Calculated properties

MgTiO2(OH)2 in P21/c was studied in r2SCAN+D3, where its volume equals 8.1 Å³ per atom.

CaNi3ZnGe in P-62m was studied in r²SCAN, where its volume equals 14.7 Å³ per atom.

Within GGA-PBE, RbInO2 in I-42d is found to have a volume of 20.2 Å³ per atom.

Within r²SCAN, Ag2GaBS4 in I-4 is found to have a volume of 18.8 Å³ per atom.

Sr(OH)Cl·2H2O in Cm was studied in r2SCAN+rVV10, where its volume equals 12.6 Å³ per atom.

Within r2SCAN+rVV10, Ti6Cu2Ag in Fmmm (spin polarization neglected) is found to have a volume of 15.7 Å³ per atom.

Within r2SCAN+rVV10, CsCrF3 in Cc is found to have a volume of 17.1 Å³ per atom.

Within r²SCAN, La3Ir9Pb2B4 in C2/m (spin polarization neglected) is found to have a volume of 16.4 Å³ per atom.

Within r²SCAN, CrVMoO6 in C2/m is found to have a volume of 10.2 Å³ per atom.

TiRuF8 in P21/c was studied in r2SCAN+U, where its volume equals 13.1 Å³ per atom.

ZnCr2O2Cl4 in Cm was studied in r²SCAN, where its volume equals 20.4 Å³ per atom.

LaNiBN in P4/nmm was studied in r²SCAN, where its volume equals 13.0 Å³ per atom. Experimentally, it has a volume of 13.29 Å³/atom (diffraction).